Crystal	Symmetry	Case	Theory	Remark	Result	measured
HfVZr3S10	P3m1	-	HSE06+D3(BJ)	-	largest atomic spin magnetic moment 1.189 μ_B	-
BaCuNiF6	C2	-	LDA+U	-	largest atomic spin magnetic moment 1.806 μ_B	-
CsReF6	R-3m	-	MS2	-	largest atomic spin magnetic moment 1.572 μ_B	-
Ba2CrNbO6	Fm-3m	+1.6% uniaxial strain along [111], other dimensions held	DFT-PBEsol	not the ground state	largest atomic spin magnetic moment 2.643 μ_B; magnetocrystalline anisotropy energy (MAE, easy axis positive) -0.002 meV/atom; magnetocrystalline anisotropy constant K (K > 0 for an easy axis) -0.030 MJ/m³; orbital moment m_orb of the most strongly magnetic element -0.037 μ_B; E(ε) − E(0) 2.810 meV/atom; applied uniaxial stress (σ > 0 for tension) 4.829 GPa	-
Ba3Cr2O8	R-3m	+2.25% biaxial strain in the (10-10) plane, other dimensions held	DFT-HSE06	-	largest atomic spin magnetic moment 0.773 μ_B	-
Ag2VCl5Br	I4mm	-	DFT-HSE06	-	largest atomic spin magnetic moment 1.149 μ_B	-
TaCoAgAl	F-43m	on the lattice of TaRuAgAl	SCAN	-	largest atomic spin magnetic moment 1.564 μ_B	-
Sr2YRuO6	C2/m	-	TM	-	largest atomic spin magnetic moment 1.994 μ_B; median photon energy hν for optical transitions 6.070 eV	Sr2YRuO6 (P21/c): ordered moment 1.85 μB (powder, for Ru, 4.2 K, neutron diffraction)
NiGeF4	Pmn21	-	v2-sregTM	-	largest atomic spin magnetic moment 1.732 μ_B	-
rosiaite-type NiSb2O6	-	-	revTPSS	-	largest atomic spin magnetic moment 1.677 μ_B	NiSb2O6 (P42/mnm): ordered moment 1.6 μB (for Ni, 1.5 K, neutron powder diffraction)
Sr2CoZnO2Se2	P3m1	-	r2SCAN+rVV10	-	largest atomic spin magnetic moment 2.490 μ_B	-
C12H14MnN4O14	P-1	at 1.5 GPa	r2SCAN+rVV10+SOC	-	largest atomic spin magnetic moment 4.190 μ_B; magnitude of the largest atomic orbital magnetic moment 0.012 μ_B	-
TaTi2O6	P312	-	DFT-HSE06	-	largest atomic spin magnetic moment 0.806 μ_B	-
Cs2ReF6	P-3m1	-	rSCAN	-	largest atomic spin magnetic moment 1.537 μ_B	-
CuCr5Se8	F-43m	+2.4% biaxial strain in the (001) plane, other dimensions held	DFT-HSE06	-	largest atomic spin magnetic moment 3.561 μ_B	-
Cs3RbIr2Cl2Br10	Pmm2	at 2 GPa	DFT-HSE06	doubtful: the run may have ended in a false, metastable or unconverged electronic or spin state	largest atomic spin magnetic moment 0.714 μ_B	-
CsNpCuS3	Cmcm	+1% uniaxial strain along [010]	DFT-HSE06	-	largest atomic spin magnetic moment 2.896 μ_B	-
SrCaCu2F8	I422	on the lattice of SrCaAg2F8	DFT-r2SCAN	-	largest atomic spin magnetic moment 0.755 μ_B	-
RbCoGaF6	P-31c	-	DFT-PBEsol	-	largest atomic spin magnetic moment 2.615 μ_B; ΔE vs. P312 order -0.023 meV/atom	-
Ba2FeTaO6	Fm-3m	P4/mmm order with 100% unlike pairs	DFT-PBEsol	not the ground state	largest atomic spin magnetic moment 3.945 μ_B; energy per atom referenced to the P4/mmm-ordered phase with 33% unlike pairs -7.624 meV/atom	-
Cu2CrSiSe4	Pmn21	+2.4% biaxial strain in the (100) plane	DFT-HSE06	-	largest atomic spin magnetic moment 3.696 μ_B	-
CuMnO2	P-1	+1% uniaxial strain along [100]	PBEsol+U	-	largest atomic spin magnetic moment 3.814 μ_B	unstrained CuMnO2 (triclinic, magnetically ordered, P-1): ordered moment 3.05 μB (powder, for Mn, earlier neutron diffraction)
Cd2NiO3	P-3m1	spins up-up-down-down	DFT (LDA)	-	largest atomic spin magnetic moment 1.431 μ_B; relative energy E_rel (ferromagnetic start = 0) 24.34 meV per Ni atom	-
Mo3VS8	P-6m2	at 4.5 GPa	HSE06+D3(BJ)	-	largest atomic spin magnetic moment 1.098 μ_B	-